DFT results

Within rigid-ion Morse (force field), SnSiO4 (Cmmm) (+0.75% biaxial strain in the (001) plane) is found to have an E(ε) − E(0) of 1.716 meV/atom and a mean biaxial stress (tension positive) of 3.580 GPa.
Experimentally, unstrained TiO2 (rutile, P42/mnm) has a highest zone-centre phonon of 826 cm⁻¹ (Raman). titania (#136) (lattice parameters set to VO₂ values) was studied in LDA (remark: without LO-TO splitting), where its highest phonon wavenumber at q = 0 (without LO–TO splitting) equals 905 cm-1.
Mo₂SSe₂Te (#156) (ε_biax = +1.5% in the (0001) plane) was studied in LDA (remark: doubtful: the gap is so narrow that the bands may be inverted), where its electron effective mass m* equals 0.63 m_e.
When NaNbO3 (Pbcm) is measured, the bulk modulus is 157.5 GPa (298 K). NaNbO3 (Pm-3m) was studied in PBEsol, where its incompressibility equals 194 GPa.
Within CHGNet 0.3.0 (machine-learned potential), Cd3F2Br2Cl2 (Fmmm) is found to have a volume of 30.2 Å³/atom.
the W-Pt-Al compound W₆PtAl (#200) was studied in MACE-MPA-0 (machine-learned potential) (remark: without LO-TO splitting), where its highest phonon wavenumber at q = 0 (without LO–TO splitting) equals 320 cm-1.
Sr2TiSnO6 (Fm-3m) (+1% biaxial strain in the (001) plane) was studied in PBEsol, where its E(ε) − E(0) equals 2.499 meV/atom and its mean biaxial stress (tension positive) equals 3.388 GPa.
Within SCAN, PdPtNi2Si4 (Pm) (+3% uniaxial strain along [010]) is found to have a density of electronic states g(E) within roughly 0.2 eV on either side of the Fermi level of 0.240 states/eV per atom.
Within PET-OMat-S (machine-learned potential), Cs₂Mg₂SbBi (#99) (remark: without LO-TO splitting) is found to have a highest phonon wavenumber at q = 0 (without LO–TO splitting) of 234 cm-1.
KMo₂Mn₂O₁₀ (potassium molybdenum manganese oxide) (#12) was studied in PBE+U, where its total magnetic moment per atom equals 0.47 μB per atom.
Experiment gives MgAu (Pm-3m) a volume of 17.31 Å³/atom (diffraction). the Mg-Au compound MgAu (#166) was studied in PBEsol, where its volume equals 18.5 Å³/atom.
Within PBE, a 2D sheet of ordered GaSe₀.₅S₀.₅ is found to have an average in-plane Young's modulus of the sheet of 70.69 N/m.
As measured, unstrained FeAl (Pm-3m) has a density of 5.56 g/cm³. Within PBE, CsCl-type iron monoaluminide (ε_biax = -1% in the (001) plane) is found to have a mass density of 5.791 g/cc, an average distance from each atom to its closest neighbor of 2.490 angstrom, a minimum distance from Fe to its nearest neighbors of 2.490 angstrom, a longest center-to-vertex distance in the Fe coordination polyhedron of 2.490 angstrom and a relative change in the (001) interplanar spacing of 1.156 %.
Experiment gives unstrained MoN (P63mc) a band gap of 0 eV (a metal, no gap). Within PW91, δ2-molybdenum mononitride (+2.25% equibiaxial strain in (112̄0), other strain components zero) is found to have a theoretical band gap of 0.00 eV.
A sheet of Ti2SSe3 was studied in PBEsol, where its electron work function equals 5.38 eV.
In the lab, CuCrO2 (R-3m) at ambient pressure shows a volume of 10.91 Å³/atom (diffraction). CuCrO2 (R-3m) (at 6 GPa) was studied in rigid-ion Morse (force field) (remark: doubtful: it relaxed to a cell whose proportions differ from the given one's by over 8%), where its volume equals 11.6 Å³/atom.